Al4Co5Mn in R-3m, No. 166
functional: r²SCAN
V/N: 11.4 Å³ per atom

Mo5Cu4O17 in P-1, No. 2
functional: r²SCAN+U
V/N: 12.2 Å³ per atom
experiment: volume 12.15 Å³/atom (diffraction)

MnCuTeO6 in P42nm, No. 102, (100) facet
functional: r²SCAN
WF: 7.11 eV

Co8Mn3Si5 in Pm-3m, No. 221
functional: r²SCAN
bulk modulus K: 238 GPa